{"formula": "AgAu3Sn", "sg": "P21/m", "case": "no spin", "xc": "r²SCAN", "volume [A^3/atom]": 18.6}
{"formula": "spinel MgV2O4", "sg": "Fd-3m", "xc": "GGA-PBE", "volume [A^3/atom]": 10.7, "experimental value": "volume = 10.66 Å³/atom (diffraction)"}
{"formula": "VMo2C2", "sg": "Cmc21, orthorhombic", "xc": "r²SCAN", "volume [A^3/atom]": 11.1}
{"formula": "Ca2VBr2Cl4", "sg": "C2/m", "xc": "GGA-PBE", "volume [A^3/atom]": 32.4}
{"formula": "Cs2Zn3N2S", "sg": "P21, monoclinic", "xc": "r²SCAN", "volume [A^3/atom]": 25.0}
{"formula": "RbMn2CrO6", "sg": "C2/m, monoclinic", "xc": "r²SCAN", "volume [A^3/atom]": 12.0}
{"formula": "Co4I3Br9", "sg": "R-3", "xc": "r²SCAN+rVV10", "volume [A^3/atom]": 26.0}
{"formula": "CsCrV2O7", "sg": "P2/c", "xc": "r²SCAN+U", "volume [A^3/atom]": 13.3}